{"formula": "La2H5", "sg": "I41/amd", "case": "F substituting for H (14-fold site), 10% F", "xc": "PBE", "density of states within about 0.4 eV of the Fermi level [states/eV per atom]": 0.181}
{"formula": "Sn₆Mn₆Mg", "sg": "P6/mmm", "xc": "PBEsol", "density of states within about 0.4 eV of the Fermi level [states/eV per atom]": 0.610, "spin polarisation near the Fermi level [%]": -29.24, "largest spin moment on one atom [μB]": 2.291, "experimental value": "ordered moment 2.29 μB (single crystal, for Mn, 5 K, single-crystal neutron diffraction)"}
{"formula": "VZr₃Hf₂N₆", "sg": "C2", "xc": "AM05", "density of states within about 0.4 eV of the Fermi level [states/eV per atom]": 0.383}
{"formula": "Pd₂Pt₂GeSi", "sg": "Cm", "case": "antimony replacing silicon (next to 4 Pd and 4 Pt), 1/6 substitution", "xc": "r2SCAN", "density of states within about 0.4 eV of the Fermi level [states/eV per atom]": 0.274}
{"formula": "GaInSb₂", "sg": "Cm", "case": "lead replacing gallium (6-fold site), 1/8 substitution", "xc": "PBE", "density of states within about 0.4 eV of the Fermi level [states/eV per atom]": 0.419}
{"formula": "Nb3Te4", "sg": "P63/m", "case": "neutral Te-on-Nb antisite, 28-atom cell", "xc": "PBEsol", "density of states within about 0.4 eV of the Fermi level [states/eV per atom]": 0.404}
{"formula": "A15 V₃Si", "sg": "Pm3̄n", "case": "arsenic replacing silicon, 25% As substitution", "xc": "r2SCAN+rVV10", "remark": "doubtful", "density of states within about 0.4 eV of the Fermi level [states/eV per atom]": 0.977}
{"formula": "Se", "sg": "Pm3̄m", "case": "substitutional sulfur dopant, 1/64 substitution", "xc": "r2SCAN", "density of states within about 0.4 eV of the Fermi level [states/eV per atom]": 0.491}
{"formula": "NbSi₃C₄", "sg": "P3m1", "xc": "LDA", "density of states within about 0.4 eV of the Fermi level [states/eV per atom]": 0.310}
{"formula": "LiTi2O4", "sg": "I41/amd", "case": "neutral O vacancy, 28-atom cell", "xc": "GFN1-xTB (tight binding)", "density of states within about 0.4 eV of the Fermi level [states/eV per atom]": 0.684}
{"formula": "Hf6CN5", "sg": "C2/m", "xc": "LDA", "density of states within about 0.4 eV of the Fermi level [states/eV per atom]": 0.265}
{"formula": "Al₃Ga₂", "sg": "C2/m", "case": "indium replacing gallium, 1/12 substitution", "xc": "PBEsol", "remark": "doubtful", "density of states within about 0.4 eV of the Fermi level [states/eV per atom]": 0.359}
{"formula": "cubic Laves phase W₂Hf", "xc": "LAK", "density of states within about 0.4 eV of the Fermi level [states/eV per atom]": 0.392}
{"formula": "Ru₂ClBr₅", "sg": "Amm2", "case": "sulfur replacing bromine (site 3 of 3), 20% S substitution", "xc": "rev-vdW-DF2", "density of states within about 0.4 eV of the Fermi level [states/eV per atom]": 0.677}
{"formula": "TiZnTe4", "sg": "P2/m", "case": "neutral Zn vacancy, 24-atom cell", "xc": "r2SCAN", "density of states within about 0.4 eV of the Fermi level [states/eV per atom]": 0.467}
{"formula": "WTaSe₂Te₂", "sg": "P3m1", "case": "neutral tellurium self-interstitial, cell size N_atoms = 24", "xc": "rev-vdW-DF2", "remark": "doubtful: the cells may differ in a second way, such as a distortion that only some of them made, so their differences needn't come from the stated change", "density of states within about 0.4 eV of the Fermi level [states/eV per atom]": 0.194}
{"formula": "AlGaSc₂", "sg": "Cmmm", "xc": "PBE", "density of states within about 0.4 eV of the Fermi level [states/eV per atom]": 0.663}
{"formula": "Ga₂NP", "sg": "R3m", "case": "neutral gallium-on-phosphorus antisite defect, cell size N_atoms = 28", "xc": "PBE", "density of states within about 0.4 eV of the Fermi level [states/eV per atom]": 0.166}
{"formula": "TaZrPb₂O₆", "sg": "P4/mmm", "case": "nitrogen replacing oxygen (next to 2 Ta), 8.33% N substitution", "xc": "r2SCAN", "density of states within about 0.4 eV of the Fermi level [states/eV per atom]": 0.350}
{"formula": "InAuSe₂", "sg": "R3m", "xc": "PBE", "density of states within about 0.4 eV of the Fermi level [states/eV per atom]": 0.219}
{"formula": "GaAl₇Au₄", "sg": "P4̄3m", "xc": "PBE", "density of states within about 0.4 eV of the Fermi level [states/eV per atom]": 0.324, "energy of mixing from AuGa2 and AuAl2 in the Fm-3m structure [meV/atom]": 3.733}
{"formula": "ZrTiW12", "sg": "Cmmm", "xc": "PW91", "density of states within about 0.4 eV of the Fermi level [states/eV per atom]": 0.595}
{"formula": "PtNi2Cu2Al5", "sg": "P3m1", "case": "neutral Al-on-Cu antisite (next to 7 Al, 3 Cu and 1 Pt), 30-atom cell", "xc": "LDA", "density of states within about 0.4 eV of the Fermi level [states/eV per atom]": 0.279}
{"formula": "Mg5Cd", "sg": "C2/m", "case": "neutral Cd vacancy, 36-atom cell", "xc": "LAK", "density of states within about 0.4 eV of the Fermi level [states/eV per atom]": 0.350}
{"formula": "TaTiSi₄", "sg": "P2/c", "case": "zirconium replacing titanium, 25% Zr substitution", "xc": "r2SCAN", "density of states within about 0.4 eV of the Fermi level [states/eV per atom]": 0.256}
{"formula": "rock-salt HfN", "sg": "Fm3̄m", "case": "tin replacing hafnium, 6.25% Sn substitution", "xc": "PBEsol", "density of states within about 0.4 eV of the Fermi level [states/eV per atom]": 0.299}
{"formula": "Nb2CS2", "case": "sheet", "xc": "r2SCAN", "density of states within about 0.4 eV of the Fermi level [states/eV per atom]": 0.292}
{"formula": "ZnRuB₄", "sg": "Pmm2", "case": "neutral hydrogen in an interstitial position, cell size N_atoms = 24", "xc": "PBE", "density of states within about 0.4 eV of the Fermi level [states/eV per atom]": 0.324}
{"formula": "fcc Ag", "xc": "r2SCAN", "density of states within about 0.4 eV of the Fermi level [states/eV per atom]": 0.272, "shear modulus (Hill average) [GPa]": 30.27, "Young's modulus (Hill average) [GPa]": 82.76, "elastic constant C11 [GPa]": 125.5, "elastic constant C12 [GPa]": 92.99, "elastic constant C44 [GPa]": 45.80, "experimental value": "shear modulus 30.3 GPa (fcc), Young's modulus 75.8 GPa (fcc, average), C11 124 GPa (fcc, 298 K), C12 93.4 GPa (fcc, 298 K), C44 46.1 GPa (single crystal)"}
{"formula": "Mo₂WC₃", "sg": "P6̄m2", "case": "hafnium replacing tungsten, 1/4 substitution", "xc": "PBEsol", "density of states within about 0.4 eV of the Fermi level [states/eV per atom]": 0.285}
{"formula": "TiSi", "sg": "Cmmm", "case": "indium replacing silicon, +0.8% biaxial strain in the (010) plane, 1/16 doping", "xc": "optB88-vdW", "density of states within about 0.4 eV of the Fermi level [states/eV per atom]": 0.612}
{"formula": "NiAs-type CrSb", "sg": "P6₃/mmc", "xc": "PBE", "density of states within about 0.4 eV of the Fermi level [states/eV per atom]": 0.573, "spin polarisation near the Fermi level [%]": 33.81, "largest spin moment on one atom [μB]": 2.839, "experimental value": "ordered moment 2.7 μB (B8_1 (NiAs type), for Cr, given as 2S, below Neel point, neutron diffraction)"}